## S in R3̄, no. 148
diffusion Monte Carlo on cohesion (with LDA's fixed nodes, against r²SCAN+rVV10) results
correction by diffusion Monte Carlo to the cohesive energy: -0.24 eV per atom

## La₃Th₃Si₄ in Amm2, no. 38, (122) slab
r²SCAN results
surface energy: 1.10 J/m2

## MnPd₃Zn₁₂ in P4/mmm, no. 123
GGA-PBEsol results
formation energy: -0.26 eV/atom

## Li₂SiS₃ in Cmc2₁, no. 36
HSE results
calculated band gap: 4.13 eV

## BaSnS₂ in P2₁/c, no. 14
r²SCAN+rVV10 results
calculated band gap: 2.02 eV
experimental value: band gap 2.4 eV (monoclinic)

## Ni2HfO4 in Fd-3m
r²SCAN+U results
shear modulus: 59 GPa
Young's modulus: 159 GPa

## Ca₅B₄SeO₁₄ in P4/mnc, no. 128
HSE results
calculated band gap: 4.30 eV

## Li₂Mg₃Si₂ in R3m, no. 160
AFQMC on cohesion (against r²SCAN) results
correction by AFQMC to the cohesive energy: -0.01 eV per atom

## Fe₇Ni₃ in C2/m, no. 12
PBEsol+DMFT at 600 K with a fixed double counting, paramagnetic results
paramagnet's gap by DMFT: 0.0 eV
instantaneous local moment by DMFT: 2.575 μB
lasting local moment by DMFT: 2.22 μB

## orthorhombic LaGaO3 in Pnma
HSE06, with r²SCAN's spin-orbit correction results
calculated band gap in the cell: 5.42 eV
experimental value: band gap 4.4 eV

## SrV10O15 in Cmce
r²SCAN+U results
remark: the magnetic order is undecided
magnetic moment: 0.00 μB/atom

## scheelite-type BaMoO4 in I41/a, (114) surface
r²SCAN results
surface energy: 0.53 J/m2

## LaGe in Pnma, no. 62, without spin polarization
r²SCAN+rVV10 results
formation energy: -0.95 eV/atom

## Mg₂OsH₄ in Cmcm, no. 63
r²SCAN+rVV10 results
formation energy: -0.35 eV/atom

## VCoIr in P21/m
r²SCAN results
calculated band gap: 0.00 eV

## ordered CoGa₀.₅Al₀.₅ in Fm3̄m, no. 225, double counting: fixed, bands: pbesol, kelvin: 600
PBEsol+DMFT at 600 K with a fixed double counting results
magnetic ions' share of the states at the poorer edge of the gap by DMFT, taken as 0 if there is no gap or a wide band sets it: 0.00 %

## MgZn3O4 in Cm
r²SCAN results
density: 4.99 g/cm³
energy above competing phases: 25 meV/atom
cohesive energy: 4.11 eV/atom

## VP₂ in C2/m, no. 12
r²SCAN results
magnetic moment: 0.00 μB/atom

## monoclinic ZnWO₄
r²SCAN results
volume: 11.0 Å³/atom
experimental value: volume 11.07 Å³/atom (293 K, diffraction)

## half-Heusler YPdSb in F4̄3m, no. 216
r²SCAN results
volume: 23.7 Å³/atom

## Dy₄NiZn in F4̄3m, no. 216
PBEsol+DMFT at 600 K with a fixed double counting, paramagnetic results
remark: 4f levels left out; 4f moments left out
paramagnet's gap by DMFT: 0.0 eV
mass enhancement by DMFT: 1.02
electronic heat capacity coefficient γ by DMFT, per formula unit: 13.3 mJ/(mol K²)
largest instantaneous local moment along one axis by DMFT: 1.02 μB
paramagnet's largest lasting local moment along one axis by DMFT: 0.04 μB

## NiPdSi in P6̄2m, no. 189
r²SCAN results
formation energy: -0.61 eV/atom

## YIrAl in Pnma, no. 62
r²SCAN results
bulk modulus: 130 GPa

## C6H5OF in P21
G0W0 with the Bethe-Salpeter equation (from r²SCAN) results
calculated optical gap by G0W0 and the Bethe-Salpeter equation: 4.65 eV
energy of the lowest direct exciton by G0W0 and the Bethe-Salpeter equation: 4.65 eV
calculated binding energy of the exciton that the optical gap counts: 2.00 eV
binding energy of the lowest singlet exciton on G0W0's levels: 2.00 eV

## Cu₆MgO₈ in Fm3̄m, no. 225
r²SCAN results
remark: the magnetic order is undecided
magnetic moment: 0.13 μB/atom

## Sc₂TeSe₂ in Fddd, no. 70
r²SCAN results
shear modulus: 31 GPa
Young's modulus: 77 GPa

## Zr₅Ga₂C₃ in R3̄m, no. 166, (101̄1) slab
r²SCAN results
surface energy: 2.05 J/m2

## La₄BiTe₃ in I4/mmm, no. 139
the RPA on the bulk modulus (on r²SCAN's orbitals) results
bulk modulus by the RPA: 64 GPa

## wurtz-stannite Cu₂MgSiS₄
HSE results
calculated least direct gap: 3.09 eV
experimental value: band gap 3.2 eV (powder, UV/Vis/NIR diffuse reflectance)

## ZnBeTe₂ in P4̄m2, no. 115
G0W0@r²SCAN results
calculated excess of the least direct gap over the band gap by G0W0, before the exciton: 0.26 eV

## NbCoSn in F-43m
the relaxation of a second structure type (r²SCAN) results
calculated change of the functional's gap to the PbFCl-type form: -1.17 eV
change of volume to the PbFCl-type form: 1.7 %

## Hf₂InB in P6₃/mmc, no. 194
r²SCAN results
volume: 19.0 Å³/atom